[r2SCAN] BaMg2LaFe (P4/mmm), -1% biaxial strain in the (001) plane: a = 5.339 Å, unit-cell edge length c = 4.901 Å, calculated density = 4.526 g/cc, average nearest-neighbor distance = 2.773 Å, smallest first-neighbour distance of iron = 2.450 Å, longest Fe bond length in the first coordination shell = 2.669 Å
[HSE06] Cs2GeF2Br2Cl2 (Fmmm): theoretical energy gap = 4.03 eV
[LAK] ZnPtNbLi (F-43m): mh* (harmonic average over directions) = 0.265 m_e
[r2SCAN] SnZnCu2S2Se2 (P1): theoretical energy gap = 0.15 eV
[HSE06+D3] PtSn2S3Se3 (P3m1): theoretical smallest direct gap = 1.954 eV
[PBEsol] Ni2PdPtSiGe3 (Pm), -2.4% axial strain along [001] at fixed cross-section: electronic DOS in a window of about ±0.2 eV centered on the Fermi energy = 0.296 states/eV per atom, energy relative to the unstrained structure = 6.127 meV atom⁻¹, axial stress under uniaxial loading (tensile positive) = -5.792 GPa
[r²SCAN0] AlInSbAs (P3m1): theoretical energy gap = 1.51 eV
[r2SCAN] Sr3GeO (Pnma), +1.5% biaxial strain in the (001) plane: atomic volume = 26.4 Å³/atom [measured: unstrained Sr3GeO (Pnma): volume 25.73 Å³/atom (diffraction)]
[PET-OMat-S (machine-learned potential)] Ce3Co2Zn2 (C2/m), at 6 GPa: atomic volume = 18.8 Å³/atom
[r2SCAN] AgYSe2 (C2/m): compression modulus = 46 GPa
[RPA@r²SCAN] Sn2SBr2 (R-3m): ΔEf = -0.70 eV/atom
[PBEsol] NiCoFe2Mn (Fmm2), uniaxially strained by +2% along [010]: longest Fe bond length in the first coordination shell = 2.413 Å, mean ε_trans = -0.700 %
[r2SCAN] MoV2TaO6 (R3), -0.8% equibiaxial strain in (0001) (remark: doubtful): strain along the (0001) plane normal = 1.052 %
[DSH] InAl3AsSb3 (Pmm2): theoretical smallest direct gap = 1.176 eV
[PBE0] Ba2TlO3F (P4/nmm): theoretical smallest direct gap = 3.436 eV
[BEEF-vdW] Bi4SrO6Br2 (I4/mmm): atomic volume = 21.4 Å³/atom